DFT results

* ZrO2 in C2/m: r²SCAN volume per atom 15.6 Å³ per atom; vs experiment: ZrO2 (P21/c): volume 11.73 Å³/atom (298 K, diffraction)
* TiAlS3 in Cm: r²SCAN+rVV10 volume per atom 18.1 Å³ per atom
* MoNiCaO6 in P-1: r²SCAN+U volume per atom 11.9 Å³ per atom
* MnInO5B in P-1: r²SCAN+U volume per atom 10.1 Å³ per atom
* Cr4Nb2C3 in Pnma: r²SCAN volume per atom 11.6 Å³ per atom
* CuRbC2 in P4/mmm: r²SCAN volume per atom 24.9 Å³ per atom; vs experiment: volume 24.47 Å³/atom (diffraction)
* Pt3Ge5 in Pm: r²SCAN volume per atom 17.8 Å³ per atom
* PtHfGe in Pnma: r²SCAN+D4 volume per atom 16.7 Å³ per atom
* VCu2O3 in P-62c: r²SCAN+U volume per atom 11.2 Å³ per atom
* K2BC3N3 in Fdd2: r²SCAN volume per atom 17.8 Å³ per atom
* Sn2AlCuO6 in Pc: r²SCAN+rVV10 volume per atom 11.8 Å³ per atom
* Sn5AuGe in P1, no spin: r²SCAN volume per atom 29.9 Å³ per atom
* GaHf3N5 in I-4m2: r²SCAN volume per atom 12.4 Å³ per atom
* MnTcO3 in Pnma: r²SCAN volume per atom 10.6 Å³ per atom
* CuNbO5C in P1: r²SCAN+rVV10 volume per atom 14.0 Å³ per atom
* In3FeCaO4 in C2/m: r²SCAN volume per atom 14.4 Å³ per atom